Computed values

- cubic BN in F-43m, (001)-plane biaxial strain: -1%: non-SCC DFTB (tight binding) computed minimum direct band gap 8.984 eV [lab value: BN (hexagonal (layered), P63/mmc): smallest direct gap 6.42 eV (film, 300 K, photocurrent excitation spectroscopy)]